monoclinic W4S3O5 (Cm) | HSEsol | calculated E_gap 1.6 eV
orthorhombic Ag3CuSn2 (Immm) | GGA-PBEsol | E_form 0.0 eV atom⁻¹
hexagonal TiNb3C2N2(11-20) surface (P-6m2), thickness t = 4.6 Å | r²SCAN | vacuum work function 3.8 eV
monoclinic In3Al2P3As2 (Cm), neutral antisite Al on the In sublattice (AlIn) (site 1 of 3), 30-atom host supercell, chemical potentials taken from the elemental phases | GGA-PBEsol | formation energy E_f -0.7 eV
monoclinic Ti2WSi2Ge4 (C2) | PET-OMAD-S (machine-learned potential) | V/N 15 A^3/atom
orthorhombic LaAsTe(010) surface (Pnma), thickness t = 8.3 Å | HSE06@PBE | calculated Eg^dir 1.342 eV
C14 ScOs2(10-10) surface, thickness t = 13.4 Å | GGA-PBEsol | calculated E_gap 0.0 eV [measured: bulk ScOs2 (P63/mmc): band gap = 0 eV (a metal, no gap)]
rhombohedral In3GaO6 (R3) | AM05 | calculated maximum gap around the Fermi energy 1.016 eV | calculated energy gap between occupied and unoccupied states 1.016 eV
LuAuSn, (110) film, about 7 Å thick, with Li for the outermost Au | LDA | vacuum work function 3.2 eV
rhombohedral SrTiO3 (R3m), In replacing Ti (InTi), 1 out of 7 | r2SCAN+rVV10 (remark: doubtful) | calculated maximum gap around the Fermi energy 2.762 eV | calculated energy gap between occupied and unoccupied states 0.000 eV [measured: undoped SrTiO3 (Pm-3m): band gap = 3.2 eV (298 K)]
SrMgC2O6 (Pmc21) | GGA-PBEsol (remark: doubtful: it includes the strain energy of another functional's geometry) | E_form -2.2 eV atom⁻¹
Ta2Si3C5 (R3m), neutral C vacancy (site 2 of 5), 40-atom cell | GGA-PBEsol | average nearest-neighbor outward relaxation at the defect site -0.038 Å | maximum atomic displacement in the host lattice 0.374 Å
L10 NiFe(110) surface (P4/mmm), thickness t = 10.5 Å | GGA-PBE (remark: doubtful) | spin polarisation near the Fermi level -70.03 %
rhombohedral SnGeSeTe(11-20) surface (R3m), thickness t = 6.3 Å | GGA-PBEsol | calculated Eg^dir 0.551 eV
LuYO3 (P2/m) | GGA-PBEsol | effective mass of electrons 0.48 m₀
monoclinic Pb6S3Se2Te(100) surface (C2/m), thickness t = 19.2 Å | GGA-PBEsol | average nearest-neighbor distance ⟨dNN⟩ 2.872 Å | slab thickness d between the centres of the outermost atoms 17.17 Å | shortest nearest-neighbor distance 2.665 Å
hexagonal Ca3Ag3P2As(10-10) surface (P-62m), thickness t = 18.1 Å | GGA-PBEsol | vacuum work function 2.4 eV
cubic NbMn2Al(110) surface (Fm-3m), thickness t = 8.5 Å | GGA-PBE | vacuum work function 4.6 eV
rhombohedral Sc2AlGaO6 (R3) | LDA | energy of mixing ΔE_mix (reference states: ScAlO3 and ScGaO3, both in space group R3c) 5.860 meV atom⁻¹
Cs2RbTaO8 (I-42m) | LDA | V/N 17 A^3/atom
monoclinic InGa3Te2SeS (Cm) | PBEsol+D3(BJ) (remark: doubtful: it includes the strain energy of another functional's geometry) | energy of mixing ΔE_mix (reference states: In4Te2SeS and Ga4Te2SeS, both in space group Cm) 31.17 meV atom⁻¹
SrCl2, (010) film, thickness: approx. 13 Å | revPBE+D3(BJ) | electron affinity χ 2.1 eV
zinc blende SiGe(110) surface (F-43m), H-terminated 3.9 Å slab | r²SCAN | nucleus-to-nucleus film thickness excluding hydrogen atoms 1.917 Å | shortest distance between non-H atoms 2.378 Å
β-MgCl2 | r²SCAN (remark: doubtful: it includes the strain energy of another functional's geometry) | E_form -2.1 eV atom⁻¹ [measured: MgCl2 (chloromagnesite, R-3m): formation enthalpy = -641.62 kJ/mol (298 K)]